Task: estimate the rSCAN result for SnMgS2 (space group P4mm) (on the lattice of SnCdS2).
Answer: calculated minimum direct band gap 1.223 eV

Q: What does PBEsol give for hafnium(III) nitride (HfN) (space group P63/mmc)?
A: The atomic volume is 11.4 Å3/atom.
Experimentally, HfN (Fm-3m) has a volume of 11.53 Å³/atom (diffraction).

Q: What does PBEsol give for LiBiSn2O6 (space group R3) (at 4 GPa)?
A: The calculated minimum direct band gap is 2.817 eV.

Task: estimate the PBE0 result for zinc blende indium monophosphide.
Answer: calculated E_gap 1.73 eV
In the lab, it shows a band gap of 1.35 eV (300 K).

Q: What does r2SCAN give for tetragonal barium metatitanate (space group P4mm) (-1% uniaxial strain along [100])?
A: The c-axis lattice parameter is 4.107 Å, the volumetric mass density is 5.995 g cm⁻³, the mean distance to the closest neighbouring atom is 2.090 Å, the shortest bond length from Ti to its first coordination sphere is 1.841 Å, the largest Ti–ligand distance in the first coordination shell is 2.001 Å and the strain averaged over the two transverse directions is 0.383 %.
As measured, unstrained BaTiO3 (P4mm) has a density of 5.9 g/cm³ (single crystal, given as specific gravity). As measured, unstrained BaTiO3 (tetragonal perovskite, P4mm) has a = 3.99, c = 4.04 Å.

Q: What does r²SCAN+D3(BJ) give for AlB3N2P2 (space group P3m1) (-1.2% biaxial strain in the (0001) plane)?
A: The atomic volume is 10.6 Å3/atom.

Task: estimate the r2SCAN result for Rh3O4 (space group Fd-3m) (on the lattice of Co3O4).
Answer: calculated E_gap 0.00 eV

Q: What does PBE give for Hg2ZnS2Se (space group P3m1) (-3% uniaxial strain along [1-100])?
A: The strain averaged over the two transverse directions is 1.013 %.

Task: estimate the PBEsol result for Ga4PAs2Sb (space group Pmm2) (remark: doubtful: the gap is so narrow that the bands may be inverted).
Answer: conduction-band effective mass 0.03 mₑ

Q: What does PBEsol give for CdZn2O3 (space group Cm)?
A: The shortest bond length from Zn to its first coordination sphere is 1.931 Å and the largest Zn–ligand distance in the first coordination shell is 2.037 Å.

Q: What does PBE+D3(BJ) give for ReMoSe4 (space group P21/m)?
A: The heat of formation is -0.43 eV/atom.

Task: estimate the WC result for 4H-metallic silver (started as P63/mmc).
Answer: average DOS within approximately ±0.2 eV of the Fermi level 0.280 states/eV per atom

Q: What does PET-OMAD-S+D3(BJ) (machine-learned potential) give for InBNP (space group P-6m2) (remark: doubtful: it relaxed to a cell whose proportions differ from the given one's by over 8%; without LO-TO splitting)?
A: The maximum zone-center phonon frequency (no LO-TO splitting) is 754 cm-1.

Task: estimate the PBE result for NiBi2SnO6 (space group R3) (remark: doubtful).
Answer: hole conductivity effective mass (directional harmonic mean) 4.118 mₑ

Task: estimate the r²SCAN+D3(BJ) result for W3NbS4Te4 (space group Pm).
Answer: average Nb-site bond length (8 nearest neighbors) 2.696 Å

Task: estimate the PW91 result for a sheet of InGaS2 (+3% biaxial strain in its plane) (remark: doubtful).
Answer: VBM depth below vacuum 6.21 eV

Q: What does r2SCAN give for In3PAs2 (space group Pmm2) (+1% biaxial strain in the (001) plane)?
A: The strain energy Es is 1.409 meV/atom and the mean biaxial stress (tension positive) is 0.809 GPa.

Task: estimate the PET-MAD-S 1.6+D3(BJ) (machine-learned potential) result for Rb4SrSe2F2 (space group P4/mmm).
Answer: Voigt–Reuss–Hill shear modulus 6.89 GPa, isotropic Young's modulus in the Voigt–Reuss–Hill (VRH) scheme 17.64 GPa, elastic tensor component C11 25.15 GPa, elastic tensor component C12 18.79 GPa, elastic tensor component C13 5.32 GPa and elastic tensor component C33 18.08 GPa

Q: What does PBE give for ScIn3O6 (space group R3) (+1.6% biaxial strain in the (0001) plane, other dimensions held)?
A: The mean distance to the closest neighbouring atom is 2.148 Å, the shortest bond length from Sc to its first coordination sphere is 2.112 Å and the largest Sc–ligand distance in the first coordination shell is 2.229 Å.

Q: What does SevenNet-l3i5 (machine-learned potential) give for MgCd3Zn2O6 (space group P3m1)?
A: The heat of formation is -1.38 eV/atom.

Task: estimate the LDA result for a nanosheet of stannous telluride (SnTe).
Answer: lowest ω_opt(Γ) (< 0 if imaginary) 38.60 cm-1

Q: What does PBEsol give for olivine LiCdPO4 (-0.75% uniaxial strain along [100])?
A: The strain energy Es is 0.216 meV/atom and the uniaxial tensile stress (negative in compression) is -0.592 GPa.

Task: estimate the PBEsol result for TiBiMn2O6 (space group R3).
Answer: heat of formation -1.92 eV/atom

Task: estimate the rev-vdW-DF2 result for Ge4SSe3 (space group Pm) (at 2 GPa) (remark: doubtful).
Answer: hole conductivity effective mass (directional harmonic mean) 0.391 mₑ